First-principles data

crystal & symmetry & system & theory & remark & result & experiment \\
\hline
tetragonal TaTiO$_4$ & P$\bar{4}$2$_1$m & biaxial ε$_∥$ = -0.75%, (001) plane & DFT-r2SCAN & - & total magnetic moment per atom 0.2 μB per atom & - \\
cubic HfPbO$_3$ & - & - & PBE+U & - & volume per atom 14 Å³ per atom & HfPbO3 (Pbam): volume 13.97 Å³/atom (diffraction) \\
cubic TiSrO$_3$ & - & biaxial ε$_∥$ = +0.75%, (001) plane & GW (G₀W₀@PBE) & - & calculated band gap E$_g$ 3.2 eV & unstrained TiSrO3 (Pm-3m): band gap 3.2 eV (powder, photoelectrochemical photocurrent spectrum) \\
tetragonal Hf$_2$SnPb$_3$O$_9$ & P4/mmm & - & AM05 & doubtful & m$_e$* 0.28 m_e & - \\
chalcopyrite MgSiN$_2$ & I$\bar{4}$2d & biaxial ε$_∥$ = -1.2%, (001) plane & r2SCAN+D4 & - & calculated band gap E$_g$ 4.0 eV & unstrained MgSiN2 (wurtzite-type superstructure, orthorhombic, Pna21): band gap 5.6 eV (powder, X-ray absorption and emission spectroscopy) \\
monoclinic Ni$_4$PdCoFe$_2$ & C2/m & - & LAK & doubtful: it includes the strain energy of another functional's geometry & formation enthalpy -0.1 eV per atom & - \\
TiGe & F-43m & on the lattice of SnGe & DFT (LDA) & - & Hill shear modulus 3.10 GPa; isotropic Young's modulus in the Voigt–Reuss–Hill (VRH) scheme 9.03 GPa; C11 36.54 GPa; C12 32.51 GPa; C44 4.14 GPa & - \\
PdTa2S5 & - & sheet, on the lattice of PdTa2Se5 & DFT-PBEsol & - & average nearest-neighbor distance 2.424 Å; thickness between the outermost atoms 4.219 Å; average distance from the S site to the atoms in its nearest-neighbour shell 2.466 Å & - \\
monoclinic AlB$_7$N$_8$ & Cm & biaxial ε$_∥$ = +3%, (001) plane & DFT-PBE & - & volume per atom 7 Å³ per atom & - \\
orthorhombic BN & Fmm2 & +1.2% axial strain in the [100] direction & GFN1-xTB (tight binding) & - & frequency of the lowest Γ-point optical mode (negative values denote imaginary frequencies) 639.6 cm-1 & - \\
tetragonal BaTiO3 & P4mm & - & DFT-PBEsol & without LO-TO splitting & highest Γ-point phonon frequency 514 cm-1 & highest zone-centre phonon 515 cm⁻¹ (single crystal, Raman) \\
Ba2Cu2PSb & P-6m2 & - & PET-OMAD-S (machine-learned potential) & - & formation enthalpy -0.7 eV per atom & - \\
monoclinic Cd$_3$SnSe$_2$Te$_2$ & C2/m & - & PET-OMAD-S (machine-learned potential) & - & Hill shear modulus 23.86 GPa; isotropic Young's modulus in the Voigt–Reuss–Hill (VRH) scheme 62.28 GPa; ν$_H$ 0.305; aggregate compressional wave velocity V$_P$ 3.472 km/s; transverse acoustic velocity v$_T$ in polycrystalline form 1.839 km/s; Debye temperature (elastic) 207.7 K & - \\
tetragonal Co$_3$Pd$_2$ & I4/mmm & - & EAM (force field) & without LO-TO splitting & highest Γ-point phonon frequency 285 cm-1 & - \\
monoclinic Mo$_5$WN$_6$ & C2/m & +2% axial strain in the [001] direction & DFT-PBEsol & - & electronic DOS in a window of about ±0.4 eV centered on the Fermi energy 0.481 states/eV per atom; ΔE vs. the undeformed cell 8.260 meV/atom; axial stress under uniaxial loading (tensile positive) 13.65 GPa & - \\
SC16 GaAs & - & pressure: 1 GPa & PET-OMat-S (machine-learned potential) & - & volume per atom 22 Å³ per atom & GaAs (F-43m) at ambient pressure: volume 22.59 Å³/atom (diffraction) \\
tetragonal Sn$_4$NbSc & I422 & - & optB88-vdW & doubtful: it includes the strain energy of another functional's geometry & formation enthalpy 0.0 eV per atom & - \\
In5ScN6 & Cm & - & DFT-PBE & - & formation enthalpy -0.4 eV per atom & - \\
monoclinic InCu$_2$LaO$_4$ & C2/m & biaxial ε$_∥$ = +2%, (001) plane & HSE03 & - & calculated band gap E$_g$ 1.9 eV & - \\
monoclinic RbBSe$_3$ & P2$_1$/c & biaxially strained by +1.6% in the (100) plane, cell otherwise fixed & PBE0@PBE & - & calculated band gap E$_g$ 3.3 eV & - \\
rhombohedral Ti$_2$Si$_3$C$_5$ & R3m & - & DFT-PBE & doubtful & static ε$_r$ 19 & - \\
monoclinic ordered PbZr$_{0.6}$Ti$_{0.4}$O$_3$ & Cm & -1% axial strain in the [100] direction & DFT-PBEsol & - & unit-cell parameter a 17.06 Å; lattice constant b 5.776 Å; c-axis lattice parameter 7.123 Å; volumetric mass density 8.023 g/cc; average nearest-neighbor distance 2.039 Å; minimum first-shell coordination distance d$_{min}$ of Pb 2.377 Å & - \\
trigonal SnIn$_2$Bi$_3$Au$_3$ & P3m1 & - & DFT (LDA) & - & calculated band gap E$_g$ 0.0 eV & - \\
orthorhombic MoZrNb$_2$O$_8$ & Pmm2 & +1.5% axial strain in the [010] direction & r2SCAN+rVV10 & - & max. atomic spin moment m$_s$ 0.000 μB & - \\